Calculated properties

compound & symmetry & case & theory & result & experiment \\
\hline
SrInAsO & R3m, rhombohedral & - & HSE06 & calculated E$_{g}$ 1.57 eV & - \\
Li$_{7}$Ir$_{2}$Pb & Cmmm, orthorhombic & element: Li & PET-MAD, harmonic (on a structure that the potential relaxed and DFT didn't) & minimum optical mode frequency at Γ from a machine-learning force field (MLFF, imaginary modes negative) 31 1/cm; highest Γ-point phonon frequency without LO-TO splitting (machine-learning potential) 450 1/cm; phonon ω$_{min}$ over cell-doubling q (ML potential, < 0 if imaginary) 25 1/cm; most negative phonon frequency (MLIP, 0 if no imaginary modes) 0 1/cm; phonon ω$_{max}$ (MLIP) 462 1/cm; ⟨ω$_{ph}$⟩ (ML potential) 246 1/cm & - \\
Li2HgSnSe4 & I-42m & - & HSE06 & calculated E$_{g}$ 1.78 eV & Li2HgSnSe4 (Pmn21): band gap = 1.93 eV (single crystal) \\
Bi4SnTe4 & P-3m1 & - & optB86b-vdW & calculated E$_{g}$ 0.00 eV & - \\
Sn3AsBr3 & R3m & - & r²SCAN & r2SCAN electronic dielectric constant 12.79 & - \\
Na$_{4}$Mg$_{5}$Se$_{5}$Cl$_{4}$ & Pmmn, orthorhombic & - & r2SCAN, of the electrons alone, at long wavelengths & index of refraction 2.003; birefringence δ 0.176 & - \\
SrGeH & Cmcm, orthorhombic & - & PBEsol & E$_{f}$ -0.54 eV/atom & - \\
BiAlF$_{6}$ & R-3, rhombohedral & - & r2SCAN+rVV10 & magnetic moment 0.00 μB/atom & - \\
CsI$_{2}$Br & Pnma, orthorhombic & - & r2SCAN+rVV10 & crystal density 4.55 g/cm^3; energy relative to competing phases -16 meV/atom; cohesion energy 2.35 eV/atom & - \\
BaAu2P4 & Fddd & - & r2SCAN+rVV10 & volume per atom 22.6 Å³/atom & volume = 22.54 Å³/atom (293 K, diffraction) \\
Sr$_{2}$LuSbO$_{6}$ & Fm-3m, cubic & - & r²SCAN & volume per atom 13.9 Å³/atom & - \\
KLiZnSe$_{2}$ & I-4m2, tetragonal & - & r²SCAN & magnetic moment 0.00 μB/atom & - \\
AcH$_{2}$ & Fm-3m, cubic & - & anisotropic Eliashberg theory in PBEsol & T$_{c}$ obtained by solving the anisotropic Eliashberg equations 0.0 K & - \\
TaSeF3 & Imm2 & - & r2SCAN+rVV10 & magnetic moment 0.00 μB/atom & - \\
NaSrAlWO$_{6}$ & F-43m, cubic & - & HSE06 & calculated E$_{g}$ 4.00 eV & - \\
rhombohedral PbZrO$_{3}$ & R3c, rhombohedral & - & HSE06 & calculated E$_{g}$^dir 4.13 eV & - \\
Zr$_{3}$Ru$_{2}$Rh$_{4}$B$_{6}$ & P1, triclinic & - & r²SCAN & root-mean-square Fermi speed ⟨v_F²⟩^(1/2) 1.48 10⁵ m/s & - \\
RhH2 & Fm-3m & - & r2SCAN+rVV10 & volume per atom 6.7 Å³/atom & - \\
Re2O5(SO4)2 & Pbcm & - & r2SCAN+rVV10 & volume per atom 12.5 Å³/atom & volume = 12.70 Å³/atom (153 K, diffraction) \\
half-Heusler TiIrSb & F-43m, cubic & - & r²SCAN & volume per atom 19.3 Å³/atom & - \\
NaLi$_{3}$Zr$_{2}$F$_{12}$ & I4$_{1}$/acd, tetragonal & element: Na & a learned potential, harmonic, on a structure that the potential relaxed and DFT didn't & minimum optical mode frequency at Γ from a machine-learning force field (MLFF, imaginary modes negative) 34 1/cm; highest Γ-point phonon frequency without LO-TO splitting (machine-learning potential) 651 1/cm; phonon ω$_{min}$ over cell-doubling q (ML potential, < 0 if imaginary) 27 1/cm; most negative phonon frequency (MLIP, 0 if no imaginary modes) 0 1/cm; phonon ω$_{max}$ (MLIP) 653 1/cm; ⟨ω$_{ph}$⟩ (ML potential) 293 1/cm & - \\
Sr$_{2}$AlSbO$_{6}$ & C2/m, monoclinic & - & r²SCAN & crystal density 5.94 g/cm^3; energy relative to competing phases -28 meV/atom; cohesion energy 5.46 eV/atom & - \\
Sc$_{2}$B & R-3m, rhombohedral & - & r²SCAN & crystal density 3.23 g/cm^3; energy relative to competing phases 18 meV/atom; cohesion energy 5.18 eV/atom; Fermi-level density of states 0.55 per eV per atom & - \\
La6YTh & Fm-3m & - & linear response in PBEsol & λ 1.65 & - \\
Ac$_{3}$ThPbAs$_{3}$ & Pm-3m, cubic & - & r²SCAN & volume per atom 33.2 Å³/atom & - \\
BaIrSiP$_{3}$ & Cmcm, orthorhombic & - & r²SCAN & magnetic moment 0.00 μB/atom & - \\
TlSbS$_{2}$ & P-1, triclinic & - & r²SCAN & crystal density 5.51 g/cm^3; energy relative to competing phases 35 meV/atom; cohesion energy 3.02 eV/atom & TlSbS2 (weissbergite, P-1): density = 6.1 g/cm³ (X-ray) \\
Hf$_{2}$NbHS$_{6}$ & R3m, rhombohedral & - & r2SCAN+D4 & m$_{e}$* 0.59 m0 & - \\
B$_{4}$COCl$_{6}$ & R3m, rhombohedral & - & HSE06+D3 & calculated E$_{g}$^dir 5.44 eV; crystal density 1.81 g/cm^3; energy relative to competing phases 344 meV/atom & - \\
Hf$_{6}$OsSb$_{2}$ & P-62m, hexagonal & - & r²SCAN & volume per atom 21.1 Å³/atom & - \\
ThCr2Si2-type LaCo$_{2}$Si$_{2}$ & - & - & r²SCAN & crystal density 6.41 g/cm^3; energy relative to competing phases -67 meV/atom; cohesion energy 5.20 eV/atom; Fermi-level density of states 0.58 per eV per atom & - \\
CaZnSn & P6$_{3}$mc, hexagonal & - & HSE06 & calculated E$_{g}$ 0.00 eV & - \\